Relaxed structures from a DFT study of Mn on Sn's site in SnO2 (P42/mnm)

They can include metastable forms and reference structures, such as a clean host or a free molecule. Learned potentials proposed many of the starting structures, and made any amorphous part.

A periodic cell (MnO48Sn23, charge +1, net moment 4 μB), relaxed in HSE06 with forces of up to 0.25 eV/Å left:
72
Lattice="9.5187 0 0 0 9.5187 0 0 0 9.6027" pbc="T T T"
O 8.645 0.874 1.467
O 0.876 8.643 1.465
O 3.821 0.913 1.592
Sn 2.367 2.368 1.605
Sn 7.145 2.374 1.582
O 0.914 3.822 1.593
O 5.681 3.839 1.594
O 3.841 5.679 1.594
O 8.606 5.699 1.592
Sn 2.377 7.143 1.581
Sn 7.151 7.151 1.606
O 5.698 8.606 1.592
Sn 0 0.001 3.175
Sn 4.76 0.001 3.196
O 1.447 1.448 3.193
O 6.25 1.435 3.183
O 3.297 3.296 3.196
O 8.085 3.27 3.183
Sn 0.001 4.76 3.195
Sn 4.761 4.758 3.199
O 6.223 6.222 3.197
O 1.435 6.25 3.182
O 3.27 8.084 3.182
O 8.072 8.072 3.193
O 3.85 0.931 4.8
O 8.606 0.913 4.801
Sn 2.382 2.381 4.8
Sn 7.149 2.371 4.8
O 0.932 3.849 4.8
O 5.689 3.831 4.801
O 3.832 5.688 4.799
O 8.589 5.67 4.8
Sn 2.372 7.148 4.799
Sn 7.138 7.137 4.8
O 0.915 8.605 4.799
O 5.671 8.588 4.8
Sn 0.002 -0.001 6.425
Sn 4.761 0 6.404
O 1.448 1.447 6.407
O 6.251 1.434 6.418
O 3.297 3.296 6.403
O 8.085 3.269 6.418
Sn 0.001 4.759 6.404
Sn 4.759 4.76 6.4
O 1.436 6.249 6.417
O 6.223 6.222 6.403
O 3.271 8.083 6.417
O 8.073 8.071 6.407
O 3.823 0.913 8.006
Sn 2.369 2.366 7.995
Sn 7.144 2.376 8.019
O 0.914 3.821 8.007
O 5.68 3.84 8.005
O 3.84 5.68 8.006
O 8.607 5.697 8.007
Sn 2.375 7.145 8.018
Sn 7.152 7.15 7.994
O 5.7 8.606 8.008
O 8.644 0.875 8.134
O 0.875 8.644 8.133
Mn 0.003 0.002 9.601
Sn 4.76 0.001 9.601
O 1.367 1.367 9.601
O 6.203 1.468 9.601
O 3.269 3.268 9.601
O 8.052 3.317 9.601
Sn 0.001 4.759 9.601
Sn 4.76 4.759 9.601
O 1.468 6.202 9.601
O 6.252 6.251 9.601
O 3.318 8.051 9.601
O 8.155 8.154 9.601

A periodic cell (MnO48Sn23, net moment 3 μB), relaxed in HSE06:
72
Lattice="9.5187 0 0 0 9.5187 0 0 0 9.6027" pbc="T T T"
O 8.64 0.879 1.484
O 0.881 8.64 1.484
O 3.827 0.91 1.598
Sn 2.346 2.345 1.589
Sn 7.161 2.358 1.582
O 0.911 3.827 1.598
O 5.686 3.833 1.594
O 3.834 5.685 1.593
O 8.609 5.692 1.598
Sn 2.36 7.16 1.582
Sn 7.175 7.174 1.589
O 5.694 8.609 1.598
Sn 0.001 0 3.165
Sn 4.76 0 3.197
O 6.246 1.438 3.188
O 1.45 1.451 3.205
O 3.295 3.294 3.186
O 8.082 3.273 3.188
Sn 0.001 4.759 3.197
Sn 4.76 4.759 3.191
O 1.439 6.245 3.188
O 6.226 6.225 3.186
O 3.275 8.081 3.188
O 8.069 8.069 3.205
O 3.853 0.933 4.8
O 8.604 0.916 4.8
Sn 2.389 2.388 4.8
Sn 7.149 2.371 4.8
O 5.686 3.834 4.8
O 0.934 3.852 4.8
O 3.835 5.685 4.8
O 8.586 5.667 4.8
Sn 2.372 7.148 4.8
Sn 7.132 7.131 4.8
O 0.917 8.603 4.799
O 5.668 8.586 4.8
Sn 0.001 0 6.434
Sn 4.76 0 6.403
O 1.451 1.45 6.395
O 6.246 1.438 6.412
O 3.295 3.294 6.413
O 8.082 3.274 6.412
Sn 0.001 4.759 6.403
Sn 4.76 4.759 6.409
O 1.438 6.245 6.412
O 6.226 6.225 6.413
O 3.275 8.081 6.412
O 8.07 8.068 6.395
O 3.827 0.91 8.002
Sn 2.346 2.345 8.011
Sn 7.161 2.359 8.018
O 0.912 3.826 8.002
O 5.686 3.833 8.006
O 3.834 5.685 8.006
O 8.609 5.692 8.002
Sn 2.359 7.16 8.018
Sn 7.175 7.173 8.011
O 5.694 8.608 8.002
O 8.64 0.879 8.115
O 0.88 8.64 8.116
Mn 0.001 0 9.601
Sn 4.76 0 9.601
O 1.383 1.383 9.601
O 6.197 1.471 9.601
O 3.273 3.271 9.601
O 8.049 3.322 9.601
Sn 0.001 4.759 9.601
Sn 4.76 4.759 9.601
O 1.471 6.197 9.601
O 6.248 6.247 9.601
O 3.324 8.048 9.601
O 8.137 8.136 9.601

A periodic cell (MnO48Sn23, charge -1, net moment 4 μB), relaxed in HSE06 with forces of up to 0.22 eV/Å left:
72
Lattice="9.5187 0 0 0 9.5187 0 0 0 9.6027" pbc="T T T"
O 6.199 1.468 0.008
O 8.052 3.32 0.008
O 0.877 8.642 1.508
O 3.842 0.923 1.6
O 8.58 0.939 1.614
Sn 2.358 2.361 1.577
Sn 7.159 2.361 1.61
O 0.92 3.844 1.605
O 5.689 3.831 1.605
O 3.824 5.696 1.601
O 8.597 5.678 1.6
Sn 2.344 7.176 1.57
Sn 7.159 7.162 1.577
O 5.676 8.6 1.605
Sn 4.756 0.005 3.196
Sn 9.502 0.018 3.16
O 1.468 1.456 3.205
O 6.205 1.465 3.22
O 3.299 3.297 3.19
O 8.055 3.314 3.22
Sn 4.759 4.761 3.188
Sn 9.515 4.763 3.196
O 1.442 6.24 3.183
O 6.222 6.221 3.19
O 3.28 8.078 3.183
O 8.063 8.052 3.205
O 3.847 0.927 4.805
O 8.606 0.914 4.819
Sn 2.382 2.382 4.799
Sn 7.15 2.37 4.812
O 0.928 3.846 4.794
O 5.683 3.837 4.807
O 3.838 5.682 4.792
O 8.593 5.673 4.805
Sn 2.371 7.149 4.787
Sn 7.138 7.138 4.8
O 0.915 8.605 4.78
O 5.674 8.592 4.794
O 6.241 1.441 6.417
O 1.458 1.467 6.395
O 3.298 3.297 6.41
O 8.079 3.279 6.417
Sn 0.006 4.755 6.403
Sn 4.761 4.758 6.411
O 1.466 6.205 6.38
O 6.222 6.221 6.41
O 3.315 8.054 6.379
O 8.053 8.062 6.394
Sn 0.019 9.501 6.44
Sn 4.765 9.514 6.403
O 3.845 0.919 7.994
Sn 7.177 2.343 8.03
Sn 2.362 2.357 8.023
O 0.924 3.841 7.999
O 5.696 3.824 7.999
O 3.832 5.688 7.995
O 8.601 5.675 7.994
Sn 2.362 7.158 7.99
Sn 7.163 7.158 8.022
O 0.941 8.579 7.985
O 5.679 8.596 8
O 8.643 0.876 8.091
Mn 0.001 0 9.601
Sn 4.76 0 9.601
O 1.464 1.463 9.601
O 3.313 3.312 9.601
Sn 0.001 4.759 9.601
Sn 4.76 4.759 9.602
O 1.468 6.198 9.592
O 6.208 6.207 9.601
O 3.321 8.051 9.592
O 8.057 8.056 9.601

A periodic cell (MnO48Sn23, charge +2, net moment 5 μB), relaxed in HSE06 with forces of up to 0.14 eV/Å left:
72
Lattice="9.5187 0 0 0 9.5187 0 0 0 9.6027" pbc="T T T"
O 8.65 0.872 1.445
O 0.872 8.648 1.452
O 3.806 0.913 1.585
Sn 7.139 2.382 1.58
O 0.915 3.805 1.584
O 5.674 3.845 1.592
O 3.845 5.675 1.592
O 8.607 5.714 1.585
Sn 2.378 7.142 1.58
O 5.714 8.604 1.584
Sn 2.428 2.427 1.662
Sn 7.092 7.091 1.661
Sn 4.761 -0.001 3.198
O 6.244 1.439 3.176
O 1.452 1.452 3.176
O 3.308 3.308 3.235
O 8.081 3.277 3.177
Sn 0.002 4.759 3.198
Sn 4.76 4.76 3.211
O 1.441 6.243 3.178
O 6.212 6.211 3.235
O 3.277 8.079 3.178
O 8.067 8.069 3.175
Sn 0.002 9.517 3.17
O 3.835 0.92 4.799
O 8.607 0.913 4.8
Sn 2.358 2.357 4.8
Sn 7.149 2.37 4.798
O 0.92 3.834 4.8
O 5.691 3.828 4.8
O 3.829 5.69 4.8
O 8.601 5.685 4.799
Sn 2.371 7.149 4.801
Sn 7.163 7.162 4.8
O 0.913 8.606 4.799
O 5.686 8.6 4.801
Sn 0 0.001 6.429
Sn 4.76 0.001 6.401
O 1.453 1.45 6.424
O 6.245 1.439 6.422
O 3.308 3.308 6.365
O 8.08 3.276 6.422
Sn 0.001 4.76 6.401
Sn 4.761 4.759 6.389
O 1.44 6.243 6.423
O 6.212 6.211 6.364
O 3.277 8.081 6.423
O 8.069 8.066 6.424
Sn 2.428 2.427 7.938
Sn 7.092 7.091 7.938
O 3.807 0.915 8.015
Sn 7.142 2.378 8.02
O 0.914 3.805 8.015
O 5.675 3.844 8.007
O 3.846 5.674 8.008
O 8.605 5.713 8.016
Sn 2.383 7.138 8.019
O 5.715 8.605 8.015
O 8.649 0.871 8.148
O 0.872 8.649 8.155
Sn 4.76 0 9.601
O 1.354 1.353 9.6
O 6.203 1.462 9.601
O 3.259 3.258 9.601
O 8.057 3.318 9.601
Sn 0.001 4.759 9.601
Sn 4.76 4.758 9.601
O 1.464 6.201 9.601
O 6.261 6.26 9.601
O 3.318 8.056 9.601
O 8.165 8.164 9.601
Mn -0.001 9.518 9.601

A periodic cell (MnO48Sn23, charge +2, net moment 5 μB), relaxed in DD-RSH-CAM with forces of up to 0.11 eV/Å left:
72
Lattice="9.5187 0 0 0 9.5187 0 0 0 9.6027" pbc="T T T"
O 6.218 1.471 0.02
O 8.049 3.301 0.02
O 8.616 0.904 1.441
O 0.86 8.659 1.492
O 3.824 0.904 1.593
Sn 2.369 2.356 1.599
Sn 7.026 2.493 1.591
O 0.91 3.817 1.591
O 5.623 3.896 1.608
O 3.823 5.697 1.581
O 8.616 5.696 1.593
Sn 2.363 7.157 1.579
Sn 7.163 7.151 1.599
O 5.703 8.609 1.591
O 1.427 1.441 3.186
O 6.239 1.454 3.163
O 3.281 3.298 3.193
O 8.066 3.281 3.163
Sn 0.008 4.761 3.195
Sn 4.713 4.807 3.211
O 6.221 6.239 3.193
O 1.436 6.264 3.192
O 3.256 8.083 3.192
O 8.079 8.092 3.186
Sn 0.093 9.427 3.234
Sn 4.759 9.511 3.195
O 8.596 0.923 4.734
O 3.84 0.918 4.798
Sn 2.386 2.385 4.8
Sn 7.137 2.383 4.783
O 0.919 3.839 4.801
O 5.684 3.835 4.774
O 3.836 5.683 4.826
O 8.601 5.679 4.798
Sn 2.384 7.136 4.816
Sn 7.134 7.133 4.8
O 5.681 8.601 4.801
O 0.924 8.595 4.865
Sn 4.762 0.007 6.404
Sn 9.428 0.092 6.366
O 1.442 1.426 6.414
O 6.265 1.435 6.408
O 3.299 3.28 6.406
O 8.085 3.255 6.408
Sn 4.807 4.712 6.388
Sn 9.512 4.758 6.404
O 1.455 6.238 6.436
O 6.24 6.221 6.406
O 3.282 8.065 6.436
O 8.093 8.078 6.414
O 3.818 0.909 8.009
Sn 2.357 2.368 8
Sn 7.158 2.362 8.021
O 0.905 3.823 8.007
O 5.698 3.822 8.019
O 3.897 5.622 7.992
O 8.61 5.702 8.009
Sn 2.494 7.025 8.008
Sn 7.152 7.162 8
O 5.697 8.615 8.007
O 8.66 0.859 8.108
O 0.905 8.615 8.159
Mn 0.001 0 9.601
Sn 4.76 0 9.601
O 1.339 1.338 9.601
O 3.261 3.26 9.601
Sn 0.001 4.759 9.601
Sn 4.76 4.759 9.601
O 1.472 6.218 9.58
O 6.26 6.259 9.601
O 3.302 8.048 9.58
O 8.181 8.18 9.601

A periodic cell (MnO48Sn23, net moment 3 μB), relaxed in DD-RSH-CAM with forces of up to 0.13 eV/Å left:
72
Lattice="9.5187 0 0 0 9.5187 0 0 0 9.6027" pbc="T T T"
O 8.641 0.878 1.489
O 0.88 8.641 1.489
O 3.829 0.908 1.598
Sn 2.347 2.346 1.591
Sn 7.159 2.361 1.581
O 0.909 3.829 1.598
O 5.683 3.837 1.594
O 3.838 5.681 1.593
O 8.611 5.69 1.598
Sn 2.362 7.158 1.581
Sn 7.174 7.173 1.591
O 5.691 8.611 1.598
Sn 0.001 0 3.168
Sn 4.76 0 3.197
O 6.246 1.442 3.188
O 1.452 1.452 3.203
O 3.292 3.291 3.19
O 8.077 3.274 3.188
Sn 0.001 4.759 3.197
Sn 4.76 4.759 3.191
O 1.443 6.245 3.188
O 6.228 6.228 3.19
O 3.275 8.076 3.188
O 8.068 8.068 3.203
O 3.853 0.929 4.8
O 8.604 0.915 4.8
Sn 2.386 2.385 4.8
Sn 7.148 2.372 4.8
O 5.684 3.836 4.8
O 0.93 3.853 4.8
O 3.837 5.683 4.8
O 8.591 5.666 4.8
Sn 2.372 7.147 4.8
Sn 7.135 7.133 4.8
O 0.916 8.604 4.799
O 5.668 8.59 4.8
Sn 0.001 0 6.431
Sn 4.76 0 6.403
O 6.246 1.443 6.412
O 1.452 1.451 6.397
O 3.293 3.291 6.41
O 8.077 3.274 6.412
Sn 0.001 4.759 6.403
Sn 4.76 4.759 6.409
O 1.443 6.245 6.412
O 6.228 6.227 6.41
O 3.275 8.076 6.412
O 8.069 8.067 6.397
O 3.829 0.908 8.002
Sn 2.347 2.346 8.008
Sn 7.159 2.361 8.018
O 0.909 3.828 8.002
O 5.682 3.837 8.006
O 3.838 5.681 8.006
O 8.611 5.69 8.002
Sn 2.362 7.158 8.018
Sn 7.173 7.172 8.008
O 5.692 8.611 8.002
O 8.641 0.878 8.11
O 0.88 8.641 8.11
Mn 0.001 0 9.601
Sn 4.76 0 9.601
O 1.387 1.387 9.601
O 6.202 1.471 9.601
O 3.268 3.267 9.601
O 8.049 3.317 9.601
Sn 0.001 4.759 9.601
Sn 4.76 4.759 9.601
O 1.471 6.202 9.601
O 6.252 6.252 9.601
O 3.318 8.048 9.601
O 8.133 8.132 9.601

A periodic cell (MnO48Sn23, charge -1, net moment 4 μB), relaxed in DD-RSH-CAM:
72
Lattice="9.5187 0 0 0 9.5187 0 0 0 9.6027" pbc="T T T"
O 6.209 1.466 0.007
O 8.054 3.311 0.007
O 0.875 8.644 1.514
O 3.845 0.92 1.6
O 8.578 0.942 1.629
Sn 2.364 2.367 1.583
Sn 7.156 2.363 1.613
O 0.917 3.847 1.605
O 5.684 3.835 1.606
O 3.829 5.69 1.6
O 8.599 5.674 1.6
Sn 2.345 7.174 1.575
Sn 7.153 7.156 1.583
O 5.673 8.603 1.605
Sn 4.757 0.005 3.199
Sn 9.503 0.017 3.167
O 1.469 1.46 3.204
O 6.208 1.467 3.221
O 3.297 3.296 3.193
O 8.052 3.312 3.221
Sn 4.758 4.762 3.192
Sn 9.515 4.763 3.199
O 1.444 6.24 3.183
O 6.223 6.222 3.193
O 3.28 8.076 3.183
O 8.06 8.05 3.204
O 3.846 0.922 4.805
O 8.605 0.915 4.819
Sn 2.382 2.382 4.8
Sn 7.148 2.372 4.815
O 0.923 3.845 4.795
O 5.681 3.839 4.807
O 3.84 5.68 4.793
O 8.598 5.674 4.805
Sn 2.373 7.147 4.785
Sn 7.138 7.137 4.8
O 0.916 8.604 4.78
O 5.675 8.597 4.795
O 6.241 1.443 6.417
O 1.461 1.468 6.396
O 3.297 3.297 6.406
O 8.077 3.279 6.417
Sn 0.006 4.756 6.401
Sn 4.763 4.757 6.407
O 1.468 6.207 6.378
O 6.223 6.223 6.406
O 3.313 8.051 6.378
O 8.052 8.059 6.396
Sn 0.018 9.501 6.433
Sn 4.764 9.514 6.401
O 3.848 0.916 7.995
Sn 7.175 2.344 8.025
Sn 2.368 2.363 8.017
O 0.921 3.845 8
O 5.691 3.828 8
O 3.836 5.684 7.993
O 8.604 5.672 7.995
Sn 2.364 7.155 7.986
Sn 7.157 7.152 8.017
O 0.943 8.577 7.97
O 5.675 8.598 8
O 8.645 0.874 8.085
Mn 0.001 0 9.601
Sn 4.76 0 9.601
O 1.477 1.476 9.601
O 3.312 3.311 9.601
Sn 0.001 4.759 9.601
Sn 4.76 4.759 9.601
O 1.467 6.208 9.593
O 6.209 6.208 9.601
O 8.044 8.043 9.601
O 3.312 8.053 9.593

A periodic cell (MnO48Sn23, charge +2, net moment 1 μB), relaxed in HSE06:
72
Lattice="9.5187 0 0 0 9.5187 0 0 0 9.6027" pbc="T T T"
O 6.225 1.46 0.02
O 8.06 3.295 0.02
O 8.625 0.895 1.417
O 0.864 8.656 1.486
O 3.825 0.908 1.594
Sn 2.37 2.359 1.595
Sn 7.04 2.48 1.592
O 0.917 3.821 1.591
O 5.631 3.889 1.609
O 3.816 5.703 1.578
O 8.611 5.694 1.594
Sn 2.359 7.161 1.581
Sn 7.161 7.15 1.595
O 5.698 8.603 1.591
O 1.422 1.444 3.182
O 6.247 1.441 3.162
O 3.284 3.301 3.194
O 8.079 3.272 3.162
Sn 0.01 4.76 3.195
Sn 4.711 4.808 3.206
O 6.219 6.236 3.194
O 1.429 6.268 3.193
O 3.252 8.091 3.193
O 8.076 8.098 3.182
Sn 0.092 9.428 3.229
Sn 4.76 9.51 3.195
O 8.596 0.924 4.732
O 3.84 0.923 4.796
Sn 2.385 2.384 4.8
Sn 7.139 2.38 4.782
O 0.924 3.839 4.803
O 5.686 3.833 4.769
O 3.834 5.685 4.831
O 8.596 5.68 4.796
Sn 2.381 7.139 4.817
Sn 7.136 7.135 4.8
O 5.681 8.595 4.803
O 0.925 8.595 4.867
Sn 4.761 0.009 6.404
Sn 9.429 0.091 6.37
O 1.445 1.421 6.418
O 6.268 1.428 6.406
O 3.302 3.283 6.406
O 8.092 3.251 6.406
Sn 4.809 4.71 6.394
Sn 9.511 4.759 6.404
O 1.442 6.246 6.438
O 6.237 6.218 6.406
O 3.273 8.078 6.438
O 8.098 8.075 6.418
O 3.822 0.916 8.009
Sn 2.36 2.369 8.004
Sn 7.162 2.358 8.018
O 0.909 3.824 8.005
O 5.704 3.816 8.021
O 3.89 5.63 7.991
O 8.604 5.697 8.009
Sn 2.481 7.039 8.007
Sn 7.151 7.16 8.004
O 5.695 8.611 8.006
O 8.657 0.863 8.114
O 0.896 8.624 8.182
Mn 0.001 0 9.601
Sn 4.76 0 9.601
O 1.358 1.357 9.601
O 3.271 3.27 9.601
Sn 0.001 4.759 9.601
Sn 4.76 4.759 9.601
O 1.461 6.224 9.579
O 6.25 6.249 9.601
O 3.296 8.059 9.579
O 8.162 8.161 9.601

A periodic cell (MnO48Sn23, charge +1, net moment 4 μB), relaxed in HSE06 with forces of up to 0.18 eV/Å left:
72
Lattice="9.5187 0 0 0 9.5187 0 0 0 9.6027" pbc="T T T"
O 8.66 0.893 1.467
O 0.893 8.658 1.467
O 3.833 0.912 1.599
Sn 2.361 2.36 1.604
Sn 7.161 2.369 1.583
O 0.913 3.833 1.599
O 5.684 3.84 1.594
O 3.841 5.683 1.594
O 8.603 5.717 1.583
Sn 7.092 7.093 1.643
Sn 2.37 7.16 1.583
O 5.717 8.602 1.584
Sn 4.767 0.003 3.199
O 1.444 1.443 3.194
O 6.255 1.434 3.182
O 3.285 3.284 3.195
O 8.079 3.287 3.186
Sn 4.738 4.737 3.203
Sn 0.004 4.766 3.199
O 6.201 6.201 3.227
O 1.435 6.255 3.182
O 3.288 8.079 3.186
O 8.055 8.055 3.18
Sn 9.51 9.509 3.16
O 3.849 0.929 4.8
O 8.599 0.902 4.8
Sn 2.366 2.366 4.8
Sn 7.153 2.372 4.8
O 0.93 3.848 4.8
O 5.669 3.811 4.8
O 3.811 5.668 4.8
O 8.593 5.681 4.8
Sn 7.148 7.147 4.8
Sn 2.373 7.152 4.8
O 0.903 8.598 4.8
O 5.682 8.592 4.8
Sn 4.767 0.003 6.401
O 1.444 1.443 6.406
O 6.256 1.434 6.418
O 3.285 3.284 6.405
O 8.08 3.287 6.414
Sn 4.738 4.737 6.397
Sn 0.004 4.766 6.401
O 6.201 6.2 6.373
O 1.435 6.255 6.418
O 3.288 8.078 6.413
O 8.055 8.053 6.42
Sn 9.51 9.509 6.439
O 3.834 0.912 8.001
Sn 2.361 2.36 7.996
Sn 7.161 2.369 8.017
O 0.913 3.832 8.001
O 5.684 3.84 8.006
O 3.841 5.683 8.006
O 8.603 5.716 8.016
Sn 7.093 7.091 7.956
Sn 2.37 7.16 8.016
O 5.718 8.602 8.017
O 8.659 0.892 8.132
O 0.894 8.659 8.132
Sn 4.757 0.008 9.601
Mn 0.103 0.102 9.601
O 1.404 1.404 9.601
O 6.212 1.463 9.601
O 3.267 3.266 9.601
O 8.051 3.329 9.601
Sn 4.742 4.742 9.601
Sn 0.009 4.756 9.601
O 1.464 6.211 9.601
O 6.246 6.245 9.601
O 3.33 8.05 9.601
O 8.174 8.173 9.601

A periodic cell (MnO48Sn23, charge +2, net moment 3 μB), relaxed in DD-RSH-CAM:
72
Lattice="9.5187 0 0 0 9.5187 0 0 0 9.6027" pbc="T T T"
O 8.655 0.875 1.452
O 0.876 8.654 1.452
O 3.811 0.917 1.585
Sn 7.149 2.373 1.582
O 0.918 3.811 1.586
O 5.674 3.847 1.594
O 3.848 5.673 1.593
O 8.602 5.714 1.584
Sn 2.374 7.148 1.582
O 5.713 8.601 1.584
Sn 2.439 2.439 1.672
Sn 7.071 7.071 1.679
Sn 0.002 0 3.161
Sn 4.761 0.001 3.201
O 6.246 1.44 3.178
O 1.46 1.46 3.175
O 3.309 3.309 3.242
O 8.079 3.277 3.179
Sn 0.001 4.761 3.201
Sn 4.758 4.757 3.216
O 1.441 6.245 3.178
O 6.207 6.206 3.248
O 3.278 8.079 3.179
O 8.059 8.059 3.173
O 3.841 0.923 4.8
O 8.611 0.907 4.8
Sn 2.356 2.355 4.8
Sn 7.151 2.369 4.8
O 0.924 3.841 4.8
O 5.687 3.825 4.8
O 3.826 5.686 4.8
O 8.598 5.681 4.8
Sn 2.37 7.15 4.799
Sn 7.165 7.164 4.8
O 0.908 8.61 4.8
O 5.682 8.598 4.8
Sn 0.001 0.001 6.439
Sn 4.762 0 6.399
O 6.246 1.439 6.421
O 1.461 1.459 6.425
O 3.309 3.309 6.358
O 8.08 3.277 6.42
Sn 0.001 4.76 6.399
Sn 4.758 4.757 6.384
O 1.441 6.245 6.421
O 6.207 6.206 6.352
O 3.278 8.079 6.42
O 8.059 8.058 6.427
Sn 2.44 2.438 7.928
Sn 7.072 7.07 7.92
O 3.812 0.917 8.014
Sn 7.149 2.373 8.017
O 0.918 3.81 8.014
O 5.674 3.847 8.006
O 3.848 5.673 8.006
O 8.602 5.713 8.015
Sn 2.374 7.148 8.018
O 5.715 8.601 8.016
O 8.655 0.876 8.147
O 0.876 8.654 8.148
Sn 4.76 0 9.601
O 1.361 1.36 9.601
O 6.208 1.462 9.601
O 3.254 3.253 9.601
O 8.054 3.318 9.601
Sn 0.001 4.759 9.601
Sn 4.758 4.757 9.601
O 1.463 6.207 9.601
O 6.266 6.265 9.601
O 3.319 8.053 9.601
O 8.164 8.163 9.601
Mn 9.51 9.509 9.601

A periodic cell (MnO48Sn23, charge +1, net moment 4 μB), relaxed in DD-RSH-CAM with forces of up to 0.44 eV/Å left:
72
Lattice="9.5187 0 0 0 9.5187 0 0 0 9.6027" pbc="T T T"
O 8.664 0.894 1.471
O 0.894 8.662 1.47
O 3.838 0.911 1.599
Sn 2.363 2.363 1.604
Sn 7.162 2.372 1.584
O 0.912 3.838 1.599
O 5.681 3.844 1.593
O 3.845 5.68 1.593
O 8.602 5.715 1.583
Sn 2.373 7.161 1.583
O 5.715 8.601 1.584
Sn 7.085 7.085 1.663
Sn 4.765 0.003 3.199
O 1.448 1.448 3.191
O 6.255 1.439 3.181
O 3.282 3.281 3.196
O 8.076 3.286 3.187
Sn 4.737 4.736 3.204
Sn 0.004 4.764 3.199
O 6.199 6.198 3.232
O 1.439 6.254 3.181
O 3.286 8.075 3.187
O 8.053 8.053 3.185
Sn 9.514 9.513 3.161
O 3.85 0.926 4.8
O 8.6 0.902 4.8
Sn 2.364 2.363 4.8
Sn 7.152 2.374 4.8
O 0.927 3.849 4.8
O 5.664 3.811 4.8
O 3.812 5.663 4.8
O 8.597 5.68 4.8
Sn 7.144 7.144 4.8
Sn 2.375 7.151 4.8
O 0.903 8.599 4.8
O 5.681 8.596 4.8
Sn 4.765 0.003 6.4
O 1.448 1.448 6.408
O 6.255 1.439 6.419
O 3.282 3.281 6.404
O 8.076 3.285 6.413
Sn 4.737 4.736 6.396
Sn 0.004 4.764 6.4
O 6.199 6.198 6.367
O 1.44 6.254 6.418
O 3.287 8.075 6.413
O 8.054 8.053 6.415
Sn 9.514 9.513 6.438
Sn 7.086 7.084 7.936
O 3.839 0.911 8
Sn 2.364 2.362 7.996
Sn 7.162 2.372 8.016
O 0.912 3.838 8.001
O 5.681 3.844 8.007
O 3.844 5.68 8.006
O 8.602 5.714 8.015
Sn 2.373 7.162 8.016
O 5.716 8.601 8.016
O 8.663 0.893 8.129
O 0.894 8.663 8.129
Sn 4.755 0.008 9.601
Mn 0.101 0.1 9.601
O 1.407 1.406 9.601
O 6.216 1.464 9.601
O 3.266 3.264 9.601
O 8.05 3.326 9.601
Sn 4.741 4.74 9.601
Sn 0.009 4.755 9.601
O 1.465 6.216 9.601
O 6.255 6.254 9.601
O 3.327 8.05 9.601
O 8.17 8.169 9.601
